Within DFT-r2SCAN, CaPd₂P₂ (I4/mmm) is found to have a V/N of 17 Å^3/atom.

cubic perovskite CsMgF₃ was studied in DFT-PBEsol, where its V/N equals 15 Å^3/atom.

Within PET-OMat-S (machine-learned potential), InGaAl₂N₄ (P4̄2m) (-0.8% uniaxial strain along [001]) is found to have a V/N of 12 Å^3/atom.

Within r2SCAN+D3(BJ), Cd₄Zn₂S₅Te (P3m1) is found to have a V/N of 24 Å^3/atom.

ZrNbN₂ (P6̄m2) was studied in DFT-r2SCAN, where its V/N equals 11 Å^3/atom.

Li₂Pd₃SC₈ (R3̄m) was studied in MACE-MPA-0 (machine-learned potential) (remark: doubtful: it relaxed to a cell whose proportions differ from the given one's by over 8%), where its V/N equals 15 Å^3/atom.

In₂GaYN₄ (Pm) (at 1.5 GPa) was studied in DFT-PBEsol, where its V/N equals 15 Å^3/atom.

Within PET-OMat-S (machine-learned potential), A15 Mo3Pt (Pm-3n) is found to have a V/N of 16 Å^3/atom. In the lab, it shows a volume of 15.50 Å³/atom (diffraction).